First-principles data

1. Nb2O5 [P-1, #2], P = 16 GPa: DD-RSH-CAM theoretical band gap 4.19 eV; vs expt.: Nb2O5 (orthorhombic T-phase, Pbam) at ambient pressure: band gap = 3.42 eV (powder, UV-vis spectroscopy)
2. LuSbO4 [I41/amd]: SCAN threshold energy for strong absorption (10 per micrometer) 3.799 eV, 589 nm reflectivity 12.71 %, index of refraction at 589 nm 2.108, optical extinction coefficient at a wavelength of 589 nm 0.000, index of refraction at 193 nm 2.273, optical extinction coefficient at a wavelength of 193 nm 0.396
3. ordered Ba0.25Ca0.75S [P4/mmm, #123], cell parameters taken from BaSr3S4: PBEsol single-crystal elastic constant C33 60.34 GPa, single-crystal elastic constant C44 25.91 GPa, Poisson's ratio νH in the Hill approximation 0.181, longitudinal sound velocity vl (polycrystalline) 4.869 km s⁻¹, transverse wave speed cT in a polycrystalline solid 3.037 km s⁻¹, θD from elastic constants 327.9 K
4. Ir4AgCu [Amm2, #38], uniaxial [010] strain of +2.4%: PBEsol cell volume per atom 14.2 Å³/atom
5. A-type Nd2O3: PBEsol maximum spin magnetic moment on a single atom 2.828 μB; vs expt.: ordered moment = 1.87 μB (trigonal A-type, ceramic, for Nd, 0.28 K, neutron powder diffraction)
6. TiAg2Al [P4/mmm, #123]: EAM (force field) (remark: doubtful: it relaxed to a cell whose proportions differ from the given one's by over 8%) lowest zone-centre optic mode frequency (negative when imaginary) 71.53 cm^-1
7. Rb2KRuF6 [Fm-3m, #225]: SevenNet-l3i5 (machine-learned potential) formation energy -2.42 eV atom⁻¹
8. Mn8Al [I4/mmm, #139]: PET-OMat-S (machine-learned potential) cell volume per atom 11.4 Å³/atom
9. Pt4CoCuAl6 [I4/mmm], +0.5% biaxial strain in the (001) plane: PBEsol cell volume per atom 13.6 Å³/atom
10. Ag3HfF7 [Cm, #8], uniaxial [100] strain of -1.2%: mBJ theoretical band gap 3.76 eV
11. MnPdPtO6 [P-31c, #163]: rev-vdW-DF2 cell volume per atom 11.3 Å³/atom
12. Rb2Sn2O3 [R-3m], +2.4% shear strain between [1-100] and [0001]: PBE0@PBE theoretical min. direct gap 2.320 eV
13. Sc5As4Se [I4/m]: PBEsol theoretical band gap 0.00 eV
14. AgCN [P6mm, #183]: PET-MAD-S 1.6+D3(BJ) (machine-learned potential) (remark: doubtful: it relaxed to a cell whose proportions differ from the given one's by over 8%) single-crystal elastic constant C11 22.40 GPa, single-crystal elastic constant C12 9.47 GPa, single-crystal elastic constant C13 -0.60 GPa, single-crystal elastic constant C33 498.5 GPa, single-crystal elastic constant C44 -4.64 GPa
15. Cs2CrV2O8 [Pba2]: r2SCAN maximum spin magnetic moment on a single atom 1.940 μB
16. BaCd2P2 [P-3m1], +3% biaxial strain in the (11-20) plane: PET-OMAD-S (machine-learned potential) (remark: without LO-TO splitting) highest-frequency Γ mode without LO–TO splitting 243 cm^-1; vs expt.: unstrained BaCd2P2 (P-3m1): highest zone-centre phonon = 262 cm⁻¹ (powder, Raman)